DFT results

1. Mo2 S2 Sb1 (P21/m), -2% equibiaxial strain in (001): DFT (PBEsol) lattice constant a 6.371 angstrom, b-axis length 3.092 angstrom, c lattice constant 9.513 angstrom, theoretical density 6.960 g/cc, avg. NN distance rNN 2.430 angstrom, minimum first-shell coordination distance d_min of S 2.332 angstrom; vs expt.: Mo2 S2 Sb1 (P21/m): a = 6.509, b = 3.182, c = 9.355 Å (powder X-ray diffraction, on the paper's own axes)
2. ordered Ba0.5Sr0.5TiO3 (Fm-3m), pressure: 2.5 GPa: DFT (PBE) lattice constant a 7.931 angstrom, theoretical density 5.547 g/cc, avg. NN distance rNN 2.147 angstrom, minimum first-shell coordination distance d_min of Ba 2.804 angstrom, largest Ba–ligand distance in the first coordination shell 2.804 angstrom, volume change -1.424 %
3. C5 Mo2 Nb1 Ta2 (I4/mmm), -1% equibiaxial strain in (001): DFT (PBE) lattice constant a 3.102 angstrom, c lattice constant 22.35 angstrom, theoretical density 10.92 g/cc, avg. NN distance rNN 2.192 angstrom, minimum first-shell coordination distance d_min of Mo 2.193 angstrom, largest Mo–ligand distance in the first coordination shell 2.251 angstrom
4. ordered GeS0.75Se1.25 (C2), -1% equibiaxial strain in (001): DFT (PBE) lattice constant a 11.14 angstrom, b-axis length 5.882 angstrom, c lattice constant 11.13 angstrom, theoretical density 3.919 g/cc, avg. NN distance rNN 2.315 angstrom, minimum first-shell coordination distance d_min of Ge 2.259 angstrom
5. Cu5 Ir1 Ti3 W1 (Amm2), pressure: 8 GPa: r2SCAN meta-GGA lattice constant a 4.334 angstrom, b-axis length 4.316 angstrom, c lattice constant 14.10 angstrom, theoretical density 10.54 g/cc, avg. NN distance rNN 2.541 angstrom
6. Ni2 Pt1 Ru1 Si4 (Pm), uniaxial strain ε = +1.5% along [100]: DFT (PBE) lattice constant a 5.604 angstrom, b-axis length 3.162 angstrom, c lattice constant 6.082 angstrom, theoretical density 8.102 g/cc, avg. NN distance rNN 2.358 angstrom, minimum first-shell coordination distance d_min of Pt 2.393 angstrom
7. Ru4Ge3Si (R3), -0.5% biaxial strain in the (0001) plane: DFT (PBE) lattice constant a 6.864 angstrom, c lattice constant 8.355 angstrom, theoretical density 9.502 g/cc, avg. NN distance rNN 2.443 angstrom, minimum first-shell coordination distance d_min of Si 2.425 angstrom, largest Si–ligand distance in the first coordination shell 2.443 angstrom
8. Cd1 S3 Zn2 (Imm2), +0.5% equibiaxial strain in (100): DFT (PBE) lattice constant a 3.927 angstrom, b-axis length 11.94 angstrom, c lattice constant 5.657 angstrom, theoretical density 4.248 g/cc, avg. NN distance rNN 2.396 angstrom, minimum first-shell coordination distance d_min of S 2.363 angstrom
9. ordered Ba0.5Sr0.5RuO3 (Amm2), -2.4% equibiaxial strain in (001): DFT (PBEsol) lattice constant a 7.271 angstrom, b-axis length 3.162 angstrom, c lattice constant 10.54 angstrom, theoretical density 7.168 g/cc, avg. NN distance rNN 2.087 angstrom, minimum first-shell coordination distance d_min of Sr 2.525 angstrom
10. cubic perovskite SRO: DFT (PBEsol) lattice constant a 3.908 angstrom, theoretical density 6.583 g/cc, avg. NN distance rNN 2.116 angstrom; vs expt.: SrRuO3 (orthorhombic, Pnma): density 6.484 g/cm³
11. Bi1 Ga1 Ge1 S4 (I-4m2), pressure: 0.5 GPa: DFT (PBE) lattice constant a 5.457 angstrom, c lattice constant 10.45 angstrom, theoretical density 5.119 g/cc, avg. NN distance rNN 2.578 angstrom, minimum first-shell coordination distance d_min of S 2.374 angstrom, largest S–ligand distance in the first coordination shell 2.733 angstrom
12. Au1 Cl1 In1 Sb1 (R3m), pressure: 1.5 GPa: DFT (PBE) lattice constant a 4.237 angstrom, c lattice constant 20.85 angstrom, theoretical density 7.207 g/cc, avg. NN distance rNN 2.806 angstrom, mean distance between the indium site and the 9 closest atoms 3.336 angstrom